First-principles data

| Crystal | Symmetry | System | measured | Theory | Remark | Result |
|---|---|---|---|---|---|---|
| Ni | - | - | C44 124 GPa (cubic, single crystal, 298 K, adiabatic), ordered moment 0.62 μB (for Ni, neutron scattering), Poisson's ratio 0.31 (fcc, 298 K), longitudinal speed of sound 5.8 km/s (isotropic material), transverse speed of sound 3 km/s (isotropic), Debye temperature 375 K (coarse-grained) | PBE | - | single-crystal elastic constant C44 128.2 GPa; largest local spin magnetic moment μ_spin 0.649 μ_B; isotropic Poisson ratio (VRH) 0.294; longitudinal sound speed in the polycrystalline material 5.994 km/s; v_t (polycrystal) 3.236 km/s; Debye temperature from elastic wave velocities 485.4 K |
| rock salt LiI (001) surface | - | d_slab = 11.8 Å | - | PBEsol | - | average nearest-neighbour interatomic distance 2.849 angstrom; geometric slab thickness excluding atomic radii 9.094 angstrom; shortest interatomic distance 2.799 angstrom |
| Ta2CAl | R-3m | - | - | PET-OMat-S (machine-learned potential) | - | average volume per atom 14.8 Å³/atom |
| WMoN2 | P3m1 | - | - | PBEsol | - | formation energy -0.28 eV atom⁻¹ |
| MgMnMo2N4 | P-3m1 | Cd-on-Mg substitution (CdMg), 1 of 4 replaced | - | PBEsol | - | lattice constant a 2.869 angstrom; lattice parameter c 10.71 angstrom; ⟨d⟩ from the doped site to its 6 NNs 2.278 angstrom; atomic volume change ΔΩ/Ω_0 1.947 % |
| NiAs-type CrTe (11-20) surface | - | d_slab = 6.1 Å | - | PBEsol | - | surface formation energy 0.72 J/m2 |
| Hg2Mg3ZnSe6 | P1 | - | - | PBEsol | - | formation energy -0.77 eV atom⁻¹ |
| Ga3AlAs4 | P3m1 | neutral Al-on-As antisite (AlAs) (site 4 of 4), supercell of 32 atoms | - | PBE | - | mean outward displacement of first-shell atoms from the defect site 0.035 angstrom; maximum host-atom displacement 0.069 angstrom |
| GaAlB2N4 | P3m1 | Cd substituting for Ga, 1 in 4 | - | HSE06 | doubtful | calculated width of the largest electronic gap close to E_F 3.192 eV; M_tot per cell 0.998 μ_B; largest local spin magnetic moment μ_spin 0.231 μ_B |
| beta-Si3N4 (0001) surface | - | d_slab = 7.3 Å | Si3N4 (phase not stated): mean surface energy 1.8 J/m² (clean powder) | PBEsol | - | surface formation energy 2.91 J/m2 |
| MoWSe4 | P-6m2 | Bi-on-Se substitution (BiSe) (next to 3 Mo), 1 of 16 replaced | Mo0.5W0.5Se2 (monolayer, P63/mmc): optical gap 1.57 eV (monolayer, 300 K, photoluminescence) | HSE06 | - | calculated width of the largest electronic gap close to E_F 1.062 eV; calculated highest occupied to lowest unoccupied eigenvalue gap 0.000 eV |
| TiGeSi | Fdd2 | - | - | LDA | - | DOS within ~0.2 eV of E_F 0.367 states/eV per atom |